First-principles data

We ran DFT (LDA) on a sheet of 6H-PbI2 (space group P3m1) (2 layers) and found that its theoretical smallest direct gap is 2.303 eV. Experiment gives PbI2 (R-3m) a band gap of 2.98 eV (film, 1 layer, scanning tunnelling spectroscopy).
When the (110) surface of cubic cadmium(II) selenide (space group F4̄3m, #216) (10.8 Å film) is calculated with HSE06@PBE, the theoretical smallest direct gap is 2.009 eV. In the lab, bulk CdSe (zincblende, F-43m) shows a band gap of 1.67 eV.
When the (112̄0) surface of ordered Ga₀.₅Al₀.₅P₀.₅Sb₀.₅ (space group P3m1, #156) (8.2 Å film) is calculated with hybrid DFT (HSE06), the theoretical smallest direct gap is 1.932 eV.
We ran HSE06@PBE on the (11-20) surface of Mg3SSeTe (space group P3m1) (8.5 Å film) and found that its theoretical smallest direct gap is 3.123 eV.
When the (100) surface of bismuth oxyselenide (Bi₂O₂Se) (space group I4/mmm, #139) (7.9 Å film) is calculated with hybrid DFT (HSE06), the theoretical smallest direct gap is 2.275 eV.
When the (11-20) surface of NaBiSSe (space group R3m) (8.2 Å film) is calculated with DFT (PBEsol), the theoretical smallest direct gap is 1.817 eV.
We ran PBE0@PBE on the (101̄0) surface of Al₂GaB₃N₃P₃ (space group P31m, #157) (4.8 Å film) and found that its theoretical smallest direct gap is 3.139 eV.
When 3R-MoSSe (space group R3m, #160) is calculated with DFT (LDA), the theoretical smallest direct gap is 1.670 eV.
We ran PBE0@PBE on a freestanding sheet of ordered WS₁.₅Se₀.₅ (space group C2/m, #12) (1 layer) and found that its theoretical smallest direct gap is 3.067 eV.
We ran SCAN on magnesium dicarbide (MgC₂) (space group I4/mmm, #139) and found that its theoretical smallest direct gap is 3.854 eV.
When the (100) surface of Pb5S4Se (space group C2/m) (6.2 Å film) is calculated with revTPSS, the theoretical smallest direct gap is 0.866 eV.
When the (112̄0) surface of wurtzite gallium(III) phosphide (space group P6₃mc, #186) (9.7 Å film) is calculated with HSE06@PBE, the theoretical smallest direct gap is 2.553 eV. Experiment gives GaP (P63mc) a band gap of 2.19 eV (nanostructure, film, 10 K, photoluminescence excitation).
When the (100) surface of ordered ZnSe₀.₈Te₀.₂ (space group I4̄m2, #119) (6.1 Å film) is calculated with HSEsol, the theoretical smallest direct gap is 2.529 eV.
When the (112̄0) surface of ordered LiTa₀.₅Nb₀.₅O₃ (space group R3̄, #148) (5.2 Å film) is calculated with HSE06@PBE (remark: doubtful: the cells may differ in a second way, such as a distortion that only some of them made, so their differences needn't come from the stated change), the theoretical smallest direct gap is 5.568 eV.
We ran DFT (LDA) on Ge₄NF₄Cl (space group Cm, #8) and found that its theoretical smallest direct gap is 2.463 eV.
We ran DFT (PBE) on the (112̄0) surface of ZnSiSe₃ (space group R3c, #161) (12.9 Å film) (remark: doubtful: the cells may differ in a second way, such as a distortion that only some of them made, so their differences needn't come from the stated change) and found that its theoretical smallest direct gap is 1.832 eV.
We ran HSE03 on the (010) surface of gamma-aluminium hydride (3.7 Å film) and found that its theoretical smallest direct gap is 4.184 eV. As measured, bulk AlH3 (R-3c) has an optical gap of 3.72 eV (powder, UV-vis diffuse reflectance absorption edge).
We ran HSEsol on a freestanding sheet of ordered W₀.₅Mo₀.₅Te₂ (space group Cm, #8) (3 layers) and found that its theoretical smallest direct gap is 1.311 eV.
When CuI (space group P3m1) is calculated with hybrid DFT (HSE06), the theoretical smallest direct gap is 2.938 eV. Measurements on CuI (zincblende, F-43m) find a band gap of 3.1 eV.
We ran DFT (PBE) on the (100) surface of Sr₂HfSnO₆ (space group I4/m, #87) (11.5 Å film) and found that its theoretical smallest direct gap is 2.685 eV.
We ran DFT (LDA) on the (110) surface of Y₂Sc₂InN₅ (space group I4/mmm, #139) (9.5 Å film) and found that its theoretical smallest direct gap is 0.712 eV.
We ran HSE06@PBE on the (010) surface of Mg₃ZnCd₂Te₆ (space group Cm, #8) (13.6 Å film) and found that its theoretical smallest direct gap is 2.487 eV.
We ran HSE06@PBE on the (001) surface of Ag₄WO₄ (space group I4/mmm, #139) (7.3 Å film) and found that its theoretical smallest direct gap is 0.744 eV.
We ran hybrid DFT (HSE06) on Al₂GaAs₃ (space group I4̄m2, #119) and found that its theoretical smallest direct gap is 2.079 eV.
We ran PBE+D3(BJ) on indium(II) sulfide (InS) (space group R3m, #160) and found that its theoretical smallest direct gap is 0.706 eV. In the lab, InS (β, orthorhombic) shows a smallest direct gap of 2.58 eV.
When the (001) surface of rutile hafnium dioxide (11.2 Å film) is calculated with HSE06@PBE, the theoretical smallest direct gap is 5.140 eV. In experiments on bulk HfO2 (phase not stated), the smallest direct gap is 5.9 eV.
When the (001) surface of MgHf₂O₅ (space group Cmcm, #63) (10.5 Å film) is calculated with DFT (r2SCAN), the theoretical smallest direct gap is 4.386 eV.
When the (100) surface of tetragonal zirconium oxide (9.1 Å film) is calculated with hybrid DFT (HSE06), the theoretical smallest direct gap is 4.529 eV. In experiments on ZrO2 (tetragonal, P42/nmc), the smallest direct gap is 5.87 eV (film, nanostructure, 5 nm layers in Al2O3 nanolaminate, Al2O3 absorption subtracted, optical transmission and reflection).
When the (001) surface of rutile SnO2 (space group P42/mnm) (6.4 Å film) is calculated with PW91, the theoretical smallest direct gap is 0.903 eV. As measured, bulk SnO2 (rutile, P42/mnm) has a band gap of 3.5 eV.
We ran HSE06@PBE on the (110) surface of zinc-blende SiGe (space group F-43m) (7.8 Å film, hydrogen-capped) and found that its theoretical smallest direct gap is 1.849 eV.
When a freestanding sheet of scandium sesquitelluride (Sc₂Te₃) (space group R3̄m, #166) (3 layers) is calculated with hybrid DFT (HSE06), the theoretical smallest direct gap is 1.829 eV.
We ran PBE+D3 on the (100) surface of rutile-type silicon dioxide (10.6 Å film) and found that its theoretical smallest direct gap is 4.611 eV. In the lab, bulk SiO2 (P42/mnm) shows an optical gap of 8.75 eV (single crystal, 290 K, optical absorption threshold).